With r²SCANh, we obtain for α-sodium molybdate a static dielectric constant of 5.9. In the lab, Na2MoO4 (Fd-3m) shows a static permittivity of 4.1 (α, ceramic, at 13.394 GHz, sintered at 660 °C).
With HSEsol, we obtain for Mg2Cu (space group Fddd) a lattice constant a of 5.237 Å, a lattice constant b of 8.983 Å and a lattice constant c of 18.146 Å. Measurements on it find a = 5.284, b = 9.07, c = 18.25 Å (diffraction, on the paper's own axes).
Calculations on Li2In2SiS6 (space group Cc) with rev-vdW-DF2 yield a calculated least direct gap of 2.00 eV. In experiments on Li2In2SiS6 (Cc), the band gap is 3.61 eV (powder).
Calculations on cubic Laves phase LuAl2 (space group Fd-3m) with OFR2 yield a volume of 18.8 Å³ per atom.
With MS2, we obtain for 1T-chromium ditelluride a formation energy of -0.30 eV per atom.
With rev-vdW-DF2, we obtain for alpha-gallium(II) telluride a lattice constant a of 17.429 Å, a lattice constant b of 4.133 Å, a lattice constant c of 10.509 Å and a cell angle β of 103.62 degrees. In experiments on GaTe (C2/m), a = 17.404, b = 4.077, c = 10.456 Å (on the paper's own axes).
With vdW-DF-cx, we obtain for rhombohedral Bi2Te3 (space group R-3m) (remark: without LO-TO splitting) a highest zone-center phonon frequency of 140 cm⁻¹. In experiments on Bi2Te3 (R-3m), the highest zone-centre phonon is 133 cm⁻¹ (rhombohedral, 300 K, Raman).
Calculations on pyrochlore yttrium dititanate with r²SCAN+D4 yield a lattice constant a of 10.073 Å. As measured, it has a = 10.095 Å (pyrochlore, X-ray diffraction).
Calculations on In3Pd2 (space group P-3m1) with HSEsol yield a formation energy of -0.67 eV per atom. Measurements on it find a formation enthalpy of -276.2 kJ/mol (powder, 320 K, liquid-tin solution calorimetry).
Calculations on cubic perovskite potassium manganese trifluoride with B3LYP yield a calculated least direct gap of 5.27 eV.
Calculations on tiemannite (mercuric selenide) with PBE+D3 yield a bulk modulus of 48 GPa. Experiment gives it a bulk modulus of 50 GPa.
With rev-vdW-DF2, we obtain for rocksalt uranium mononitride a volume of 14.2 Å³ per atom. As measured, it has a volume of 14.62 Å³/atom (diffraction).
With revPBE+D3, we obtain for GaBr3 (gallium(III) bromide) (space group P21/c) a lattice constant a of 8.857 Å, a lattice constant b of 5.505 Å, a lattice constant c of 10.948 Å and a cell angle β of 107.72 degrees.
Calculations on α-tin(II) selenide with rVV10 yield a lattice constant a of 11.845 Å, a lattice constant b of 4.248 Å and a lattice constant c of 4.593 Å. Experimentally, it has a = 11.515, b = 4.159, c = 4.451 Å (on the paper's own axes).
Calculations on BaPd(IO3)4 (space group P1) with optB88-vdW yield a formation energy of -0.83 eV per atom.
With revPBE, we obtain for Na3AlF6 (space group P21/c) a static dielectric constant of 8.2. In experiments on it, the static permittivity is 6 (bulk value).
Calculations on CuCsS6 (space group P-1) (structure from r2SCAN with the rVV10 vdW correction) with r²SCAN0 yield a calculated least direct gap of 2.86 eV. As measured, it has a band gap of 2.2 eV.
Calculations on orthorhombic iridium monosilicide with rVV10 yield a net magnetic moment of 0.00 μB per atom.
With r²SCAN0, we obtain for rocksalt samarium monotelluride (space group Fm-3m) (explicit 4f valence electrons) an elastic constant C33 of 89.4 GPa, an elastic constant C44 of 17.0 GPa and an elastic constant C66 of 17.0 GPa.
With HSE06 with spin-orbit coupling, we obtain for alpha-vanadia (space group Pmmn) (structure from r2SCAN with the rVV10 vdW correction) a calculated band gap of 3.26 eV. In the lab, it shows a band gap of 2.34 eV.
Calculations on RbSb (space group P212121) with r²SCAN yield a lattice constant a of 7.263 Å, a lattice constant b of 7.412 Å and a lattice constant c of 12.919 Å. Experimentally, RbSb (P212121) has a = 7.315, b = 7.197, c = 12.815 Å (on the paper's own axes).
Calculations on In2HgTe4 (space group I-42m) with GGA-PBE (remark: of the electrons alone, at long wavelengths) yield a refractive index of 3.41 and a birefringence of 0.0790.
With revPBE, we obtain for CsMnBr3 (cesium manganese tribromide) (space group P63/mmc) an elastic constant C33 of 28.5 GPa, an elastic constant C44 of 0.6 GPa and an elastic constant C66 of 4.1 GPa. When it is measured, the C33 is 39.3 GPa (single crystal, 298 K, ultrasonic phase comparison) and the C44 is 2.9 GPa (single crystal, 298 K, ultrasonic phase comparison).
With G₀W₀@HSE06, we obtain for ilmenite nickel titanium oxide (r2SCAN+U relaxed structure) a calculated least direct gap of 4.94 eV.
Calculations on LuFe2O4 (space group R-3m) with RPBE (remark: in its own antiferromagnetic order) yield a net magnetic moment of 0.00 μB per atom. Experimentally, LuFe2O4 (R-3m) has a saturation moment per atom of 0.4143 μB (charge-ordered layered rhombohedral-derived, magnetisation).
Calculations on PdGd (space group Cmcm) with GGA-PBE yield a spin moment of Gd of 6.98 μB.
With vdW-DF2, we obtain for alpha-tungsten monoboride (space group I41/amd) a formation energy of -0.16 eV per atom. Measurements on WB (I41/amd) find a formation enthalpy of -71.1 kJ/mol (tetragonal, 298 K).
Calculations on Heusler Ni2MnSn (space group Fm-3m) with GGA-PBE yield a formation energy of -0.15 eV per atom. Experiment gives it a formation enthalpy of -118.8 kJ/mol (298 K, direct reaction calorimetry).
With PBE+D3, we obtain for EuKPSe4 (space group P21/m) a volume of 27.9 Å³ per atom. Experiment gives it a volume of 29.30 Å³/atom (173 K, diffraction).
Calculations on monoclinic KYbW with r²SCAN+D4 yield a volume of 12.8 Å³ per atom.
With r²SCAN, we obtain for CoB (cobalt monoboride) (space group Pnma) a volume of 7.5 Å³ per atom. In the lab, it shows a volume of 7.86 Å³/atom (diffraction).
With r²SCAN, we obtain for zincblende cuprous iodide a volume of 27.7 Å³ per atom. In experiments on it, the volume is 27.74 Å³/atom (diffraction).